Simulation summary

| formula | symmetry | case | theory | remark | result | measured |
|---|---|---|---|---|---|---|
| SrMgAg2In2 | P-3m1 | +1.5% shear strain between [1-100] and [0001] | HISS+SOC | - | calculated band gap 0.00 eV | - |
| tantalum chromium sulfide TaCr2S6 | C2/m, #12 | - | r²SCAN | - | net magnetization 0.57 Bohr magnetons per atom | - |
| Al3B2As5 | R3m, #160 | in the Ga3B2As5 lattice | r²SCAN | - | lowest optical-branch frequency at the BZ center (negative for an imaginary mode) 55.94 cm⁻¹ | - |
| CuAlS2 (copper aluminum disulfide) | P63/mmc, #194 | +1.2% [11-20] uniaxial strain | r²SCAN | - | strain-induced change in total energy 0.880 meV atom⁻¹; σ (uniaxial, tension positive) 1.256 GPa | - |
| KRb2TlCl6 | R-3 | - | SG4 | - | average electron effective mass 0.86 mₑ | - |
| Ba2Lu2O5 | P4/mmm | +3% biaxial strain in the (001) plane, other dimensions held | r²SCAN+D4 | - | strain-induced change in total energy 27.04 meV atom⁻¹; mean in-plane stress (negative in compression) 7.897 GPa | - |
| Ba-Ag compound Ba2Ag | R-3m, #166 | - | r²SCAN | - | intrinsic resistivity at 300 K 66.4 uOhm cm | - |
| Ir-Ga compound Ir2Ga3 | P-3m1, #164 | - | PET-OMat-S (machine-learned potential) | without LO-TO splitting | maximum zone-center phonon frequency (no LO-TO splitting) 228 cm⁻¹ | - |
| ordered K0.5Na0.5MgAs | P4mm, #99 | - | PET-OMAD-S (machine-learned potential) | - | E_f -0.65 eV/atom | - |
| Au-Ag-In-Sn compound AuAgIn3Sn | Pmm2, #25 | - | PBEsol | doubtful | mixing energy relative to AuAgIn4 and AuAgSn4 in the P4/mmm structure -4.547 meV atom⁻¹ | - |
| CsBr3 (cesium tribromide) | P-1, #2 | - | HSE06 | - | atomic volume 50.3 Å3/atom | - |
| cadmium lead fluoride CdPbF6 | R-3, #148 | in the MgPbF6 lattice | PBEsol+D3 | without LO-TO splitting | maximum zone-center phonon frequency (no LO-TO splitting) 527 cm⁻¹ | - |
| Zr-Ir-Ni compound Zr2IrNi3 | R-3m, #166 | - | HSE06 | - | atomic volume 14.5 Å3/atom | - |
| TiVGe | Pmm2 | - | r²SCAN | - | electron-phonon coupling constant λ 0.292; electronic mean free path at T = 300 K 5.492 nm | - |
| Mg3BN3 (magnesium boron nitride) | P4/mmm, #123 | (001) biaxial strain, ε = -1.5% | HSE06 | without LO-TO splitting | maximum zone-center phonon frequency (no LO-TO splitting) 1806 cm⁻¹ | - |
| Hf-Mn-Pd compound Hf3Mn2Pd | P4/mmm, #123 | - | SevenNet-0 (machine-learned potential) | without LO-TO splitting | maximum zone-center phonon frequency (no LO-TO splitting) 188 cm⁻¹ | - |
| NaHO | Cmc21, #36 | - | MACE-MPA-0 (machine-learned potential) | - | atomic volume 10.5 Å3/atom | NaHO (P21/m): volume = 10.98 Å³/atom (diffraction) |
| Sr-Al-Ag-Sn compound SrAlAgSn2 | I-4m2, #119 | - | r²SCAN | - | atomic volume 25.9 Å3/atom | - |
| Bi3SbS4O4 | Amm2 | - | MACE-MPA-0 (machine-learned potential) | - | G_VRH 25.21 GPa; Young's modulus (Voigt–Reuss–Hill average) 69.09 GPa; highest Γ-point phonon frequency of the simulation cell 540.9 cm⁻¹; Poisson's ratio (Voigt–Reuss–Hill average) 0.371; vL (polycrystal) 4.190 km s⁻¹; transverse sound velocity vt of the polycrystalline aggregate 1.900 km s⁻¹ | - |
| AgBO2 (silver metaborate) | I-42d, #122 | - | PBEsol | - | E_f -1.44 eV/atom | - |
| BaFCl | P-6m2, #187 | - | HSE06 | - | calculated minimum direct energy gap 6.265 eV | - |
| Li3TaSSe3 | R3m | - | LDA | doubtful | harmonic average of the effective mass of holes over crystal directions 1.632 mₑ | - |
| La-Mg-In compound LaMg6In2 | P4/mmm, #123 | - | PET-OMat-S (machine-learned potential) | - | E_f -0.17 eV/atom | - |
| Fe-Ni compound Fe4Ni5 | I4/mmm, #139 | - | r²SCAN | - | calculated band gap 0.00 eV | - |
| Ta-Ru-Cu compound Ta2RuCu | Cmmm, #65 | - | r²SCAN | - | atomic volume 15.3 Å3/atom | - |
| Ga6As5Sb | Pmm2, #25 | - | GFN1-xTB (tight binding) | - | G_VRH 27.93 GPa; Young's modulus (Voigt–Reuss–Hill average) 71.95 GPa; Poisson's ratio (Voigt–Reuss–Hill average) 0.288; theoretical Vickers hardness (Hv, empirical model) 4.218 GPa; vL (polycrystal) 4.295 km s⁻¹; transverse sound velocity vt of the polycrystalline aggregate 2.344 km s⁻¹ | - |
| barium yttrium oxide BaY2O3 | C2/m, #12 | - | HSE06 | - | atomic volume 15.8 Å3/atom | - |
| RuAsTe | P21/c | +3.6% shear strain between [100] and [010] | HSE06 | without LO-TO splitting | maximum zone-center phonon frequency (no LO-TO splitting) 318 cm⁻¹ | - |
| Li2TlAsO4 | I-42m, #121 | - | r²SCAN | - | lattice parameter a 5.358 Å; c 7.430 Å; ρ 5.561 g/cm^3; mean nearest-neighbour (NN) spacing 1.928 Å | - |
| scandium zinc oxide Sc2ZnO4 | R3m, #160 | pressurized to 8 GPa | PBEsol | - | atomic volume 11.6 Å3/atom | - |
| cesium gold zinc selenide CsAuZnSe2 | Cmme, #67 | [001], [100] shear strain component = +1.12% | r²SCAN+D4 | - | ε∞ (isotropic average) 5.323; isotropically averaged refractive index n(λ → ∞) 2.307 | - |
| CuAuZnGeS4 | I-4, #82 | - | HSE06 | - | atomic volume 20.1 Å3/atom | - |